Calculations on La₅Fe₃Al₂ in I2₁3, #199 with DFT-PBE yield an average volume per atom of 23 Å³ per atom.
With PET-OMat-S (machine-learned potential), we obtain for NiCoC₂O₆ in R3̄, #148 an average volume per atom of 10 Å³ per atom.
Calculations on Co₆Pd in P3̄m1, #164 (-1.5% equibiaxial strain in (0001)) with MEAM (force field) yield an average volume per atom of 11 Å³ per atom.
Calculations on Se in Pbam, #55 with PBE+D3(BJ) yield an average volume per atom of 22 Å³ per atom. Experiment gives Se (P21/c) a volume of 30.28 Å³/atom (diffraction).
Calculations on Ta₃TiSi₈ in C222, #21 (ε_[010] = +2.4%, uniaxial) with LAK yield an average volume per atom of 15 Å³ per atom.
With MEAM (force field), we obtain for L12 TiCo₃ (P = 16 GPa) an average volume per atom of 11 Å³ per atom. In the lab, TiCo3 (Pm-3m) at ambient pressure shows a volume of 11.38 Å³/atom (diffraction).
Calculations on Pb2ZrSnO6 in Amm2 with DFT-PBEsol yield an average volume per atom of 14 Å³ per atom.
With MACE-MPA-0 (machine-learned potential), we obtain for Ba2TiPbO6 in P4/mmm an average volume per atom of 15 Å³ per atom.
Calculations on Ta in Im-3m with EAM (force field) yield an average volume per atom of 18 Å³ per atom. Experimentally, it has a volume of 18.01 Å³/atom (diffraction).
Calculations on TiSi₂TaC₄ in P3m1, #156 (-1.6% equibiaxial strain in (112̄0)) with PET-OMAD-S (machine-learned potential) yield an average volume per atom of 12 Å³ per atom.
With CHGNet 0.3.0 (machine-learned potential), we obtain for α-LiFeO2-type LiInO₂ an average volume per atom of 12 Å³ per atom.
Calculations on ZnGeSi₂N₄ in I4̄, #82 (P = 1.5 GPa) with DFT-PBEsol yield an average volume per atom of 11 Å³ per atom.